DFT results

Formula	Space group	System	Functional	Remark	Result	measured
rhombohedral Ag2Pd12Ni3Ba2	R-3m, #166	-	r2SCAN	-	magnetic moment per atom 0.25 μB per atom	-
perovskite CoKF3	Pm-3m, #221	bands: r2scan, kelvin: 600	r²SCAN+DMFT on the frontier bands at 600 K	-	z component of the instantaneous local moment in frontier-band DMFT 2.99 μB	-
orthorhombic CoSiP	Pmn2_1, #31	-	r2SCAN	-	modulus of rigidity 94.6 GPa; Young's modulus (Y) 239 GPa	-
trigonal Y2CI2	P-3m1, #164	-	r²SCAN+D4	-	crystallographic density Dx 5.39 g/cc; energy above the convex hull of competing phases -4 meV per atom	-
monoclinic Mg3PoSe2	Cc, #9	-	HSE06	-	computed electronic band gap 2.35 eV	-
cubic ThBa2GeO6	Fm-3m, #225	-	r2SCAN	-	crystallographic density Dx 7.53 g/cc; energy above the convex hull of competing phases 126 meV per atom; cohesive energy (E_coh) 6.13 eV atom⁻¹	-
cubic Mn2Ta3SiC	Fd-3m, #227	-	r2SCAN	-	enthalpy of formation -0.52 eV atom⁻¹	-
gamma-FeNaO2	-	-	PBEsol+DMFT at 600 K	-	magnetic-ion contribution to the states at the poorer edge of that gap 0.0 %	-
TaNBr	P21/m	-	r²SCAN+rVV10	-	computed electronic band gap 0.00 eV	-
Li4Ga2GeAs2	I-4m2	-	r2SCAN	-	enthalpy of formation -0.58 eV atom⁻¹	-
orthorhombic TiCe2O6	Ccce, #68	-	r2SCAN	-	enthalpy of formation -3.54 eV atom⁻¹	-
orthorhombic CdLi2SiS4	Pmn2_1, #31	-	HSE06	-	computed electronic band gap 3.93 eV	band gap = 3.76 eV
HgCdTe2	Pbam	-	HSE06	-	computed direct gap Eg^dir 1.05 eV	-
rhombohedral VCsF3	R-3m, #166	-	HSE06	-	computed electronic band gap 3.99 eV	-
rhombohedral YGdN2	R-3m, #166	U: 6, valence: 3	r²SCAN+U, with Gd³⁺ and U = 6 eV	-	energy position of the topmost occupied 4f state from r²SCAN+U -6.7 eV; lowest empty 4f level in r2SCAN+U 5.9 eV	-
orthorhombic TiH6B	Pban, #50	-	r²SCAN+D4	-	volume per atom 6.2 Å³ per atom	-
tetragonal TiLi2SiO5	P4/nmm, #129	-	r²SCAN+U	-	volume per atom 10.1 Å³ per atom	-
orthorhombic Fe2NaAsN	Cmcm, #63	-	r2SCAN	-	enthalpy of formation -0.23 eV atom⁻¹	-
tetragonal MnCaF4	I4_1/amd, #141	-	r2SCAN	-	enthalpy of formation -3.54 eV atom⁻¹	-
monoclinic Fe2CaGe2	C2/m, #12	-	PBE	-	computed electronic band gap 0.00 eV	-
tetragonal Ac2BaP2	P4/nmm, #129	-	PBE	-	enthalpy of formation -1.19 eV atom⁻¹	-
hexagonal SnZnSr	P-6m2, #187	-	r2SCAN	-	crystallographic density Dx 5.26 g/cc; cohesive energy (E_coh) 2.76 eV atom⁻¹; density of states at the Fermi level 0.39 per eV per atom	-
hexagonal Au3RbSe2	P6_3/mmc, #194	-	HSEsol	-	magnetic moment per atom 0.00 μB per atom	-
triclinic K2B2S3O13	P1, #1	start: r²SCAN	GW (G0W0@r²SCAN)	-	computed electronic band gap 9.72 eV	-
NaZn4Sb3	R-3m	-	r²SCAN+rVV10	-	enthalpy of formation -0.15 eV atom⁻¹	-
rhombohedral Mg2SeS	R-3m, #166	-	r2SCAN	-	magnetic moment per atom 0.00 μB per atom	-
monoclinic VTi2MnO8	Cm, #8	-	PBE	-	crystallographic density Dx 4.29 g/cc; energy above the convex hull of competing phases 63 meV per atom; cohesive energy (E_coh) 6.24 eV atom⁻¹	-
Ni4Fe4Ge3O16	Pm	-	r2SCAN	the magnetic order is undecided	magnetic moment per atom 0.67 μB per atom	-
hexagonal PaI3	P6_3/mmc, #194	-	r²SCAN+rVV10	-	enthalpy of formation -1.04 eV atom⁻¹	-
Tl3TaSe4	I-43m	-	r²SCAN with spin-orbit coupling	-	valence-band-edge spin splitting calculated with r²SCAN 23 meV; r2SCAN-calculated Rashba SOC parameter α of the VB edge 0.50 eV Å; r²SCAN VB-edge uniaxial spin fraction 100 %; r²SCAN-calculated overall uniaxial share of spin polarisation at the valence band edge 33 %; conduction-band-edge spin splitting calculated with r²SCAN 0.000 meV	-
tetragonal Fe2MnTa3	P4/mmm, #123	-	PBE with spin-orbit coupling, self-consistent	-	magnetic anisotropy constant K (PBE, self-consistent) 2.30 MJ/m³; MAE per magnetic atom (PBE, self-consistent) 0.614 meV	-
rhombohedral Al6BePt2Rh4	R-3m, #166	-	r2SCAN	-	computed electronic band gap 0.00 eV	-